When TiO2 (Pbcn) is measured, the density is 4350 kg/m³ (α-PbO2 type, theoretical density from unit cell) and a = 4.531, b = 5.501, c = 4.906 Å (powder, on the paper's own axes).
Q: What does PBEsol give for alpha-PbO2-type TiO2?
A: The calculated density is 4.355 g cm⁻³, the average distance from each atom to its closest neighbor is 1.868 angstrom, the lattice parameter along the a axis is 4.539 angstrom, the cell parameter along the b axis is 5.497 angstrom, the unit cell dimension c is 4.881 angstrom and the mean distance between the titanium site and the 6 closest atoms is 1.967 angstrom.

Experimentally, NbS2 (P-3m1) has a = 3.42, c = 5.938 Å (film, 293 K, synchrotron powder XRD). Experimentally, NbS2 (phase not stated) has a density of 4.4 g/cm³.
Q: What does PBE+D3(BJ) give for NbS2 (P-3m1)?
A: The calculated density is 4.779 g cm⁻³, the average distance from each atom to its closest neighbor is 2.467 angstrom, the lattice parameter along the a axis is 3.317 angstrom, the unit cell dimension c is 5.724 angstrom and the mean distance between the niobium site and the 6 closest atoms is 2.467 angstrom.

Task: estimate the PBEsol result for Cr1 F5 In1 (Immm, no. 71) (remark: doubtful).
Answer: calculated density 4.124 g cm⁻³, average distance from each atom to its closest neighbor 1.986 angstrom, lattice parameter along the a axis 4.017 angstrom, unit cell dimension c 8.001 angstrom and mean distance between the indium site and the 6 closest atoms 2.057 angstrom

Q: What does PBEsol give for ordered Si0.25Ge0.75 (P3m1, no. 156)?
A: The calculated density is 4.644 g cm⁻³, the average distance from each atom to its closest neighbor is 2.418 angstrom, the lattice parameter along the a axis is 3.955 angstrom, the unit cell dimension c is 12.99 angstrom and the mean distance between the silicon site and the 4 closest atoms is 2.412 angstrom.

Experiment gives GeSe (Fm-3m) a = 5.73 Å (high-temperature cubic B1). Experiment gives GeSe (Pnma) a density of 5.6 g/cm³.
Task: estimate the PBE result for rock-salt GeSe (Fm-3m).
Answer: calculated density 5.568 g cm⁻³, average distance from each atom to its closest neighbor 2.827 angstrom, lattice parameter along the a axis 5.655 angstrom and mean distance between the germanium site and the 6 closest atoms 2.827 angstrom

Q: What does PBE give for B2 In3 N5 (R3m, no. 160)?
A: The calculated density is 6.077 g cm⁻³, the average distance from each atom to its closest neighbor is 1.806 angstrom, the lattice parameter along the a axis is 3.212 angstrom, the unit cell dimension c is 40.02 angstrom and the mean distance between the boron site and the 4 closest atoms is 1.810 angstrom.

Experimentally, HfSiO4 (hafnon, I41/amd) has a density of 6.97 g/cm³ (calculated from X-ray cell, synthetic).
Q: What does PBE give for HfSiO4 (P-3m1)?
A: The calculated density is 3.304 g cm⁻³, the average distance from each atom to its closest neighbor is 1.748 angstrom, the lattice parameter along the a axis is 5.552 angstrom, the unit cell dimension c is 10.19 angstrom and the mean distance between the hafnium site and the 4 closest atoms is 1.914 angstrom.

Task: estimate the PBEsol result for C3 Ge3 Hf1 Si5 (P3m1, no. 156).
Answer: calculated density 5.369 g cm⁻³, average distance from each atom to its closest neighbor 2.167 angstrom, lattice parameter along the a axis 3.008 angstrom, unit cell dimension c 22.61 angstrom and mean distance between the hafnium site and the 10 closest atoms 2.933 angstrom

Q: What does r2SCAN give for ordered Sn0.625Si0.375 (P3m1, no. 156)?
A: The calculated density is 4.825 g cm⁻³, the average distance from each atom to its closest neighbor is 2.631 angstrom, the lattice parameter along the a axis is 4.332 angstrom, the unit cell dimension c is 14.35 angstrom and the mean distance between the tin site and the 4 closest atoms is 2.717 angstrom.

In experiments on unstrained GaN (zincblende, F-43m), the density is 6.095 g/cm³.
Q: What does PBE give for cubic GaN (uniaxial strain ε = +0.8% along [001])?
A: The calculated density is 5.892 g cm⁻³, the average distance from each atom to its closest neighbor is 1.972 angstrom, the shortest Ga–neighbor distance in the first coordination shell is 1.972 angstrom, the longest Ga–neighbour distance in the first coordination sphere is 1.972 angstrom and the mean strain normal to the load axis is -0.270 %.

Q: What does PBE give for Br6 Cd2 Mg1 (P-3m1, no. 164)?
A: The calculated density is 4.310 g cm⁻³, the average distance from each atom to its closest neighbor is 2.499 angstrom, the lattice parameter along the a axis is 5.858 angstrom, the unit cell dimension c is 9.446 angstrom and the mean distance between the cadmium site and the 8 closest atoms is 3.220 angstrom.

Task: estimate the r2SCAN result for Al1 Mg1 Na1 S3 (C2/c, no. 15).
Answer: calculated density 2.239 g cm⁻³, average distance from each atom to its closest neighbor 2.336 angstrom, lattice parameter along the a axis 6.744 angstrom, cell parameter along the b axis 12.39 angstrom, unit cell dimension c 6.881 angstrom and angle between the a and c axes of the conventional cell 118.5 deg

Experiment gives NiSi (Pnma) a density of 5.927 g/cm³ (X-ray) and a = 5.173, b = 3.338, c = 5.605 Å (diffraction, on the paper's own axes).
Q: What does PBE give for MnP-type NiSi?
A: The calculated density is 5.881 g cm⁻³, the average distance from each atom to its closest neighbor is 2.288 angstrom, the lattice parameter along the a axis is 5.148 angstrom, the cell parameter along the b axis is 3.395 angstrom, the unit cell dimension c is 5.608 angstrom and the mean distance between the silicon site and the 6 closest atoms is 2.359 angstrom.

When Bi1 La1 (Fm-3m) is measured, a = 6.57 Å (NaCl type (B1)).
Q: What does PBE give for Bi1 La1 (Fm-3m, no. 225)?
A: The calculated density is 7.837 g cm⁻³, the average distance from each atom to its closest neighbor is 3.328 angstrom, the lattice parameter along the a axis is 6.656 angstrom and the mean distance between the bismuth site and the 6 closest atoms is 3.328 angstrom.

Task: estimate the r2SCAN+rVV10 result for Br1 P1 Sn1 (P3m1, no. 156).
Answer: calculated density 4.731 g cm⁻³, average distance from each atom to its closest neighbor 2.684 angstrom, lattice parameter along the a axis 3.875 angstrom, unit cell dimension c 6.198 angstrom and mean distance between the phosphorus site and the 3 closest atoms 2.522 angstrom

Task: estimate the r2SCAN+rVV10 result for S2 Se3 Te3 Ti4 (P3m1, no. 156).
Answer: calculated density 5.131 g cm⁻³, average distance from each atom to its closest neighbor 2.599 angstrom, lattice parameter along the a axis 3.536 angstrom, unit cell dimension c 26.17 angstrom and mean distance between the titanium site and the 6 closest atoms 2.622 angstrom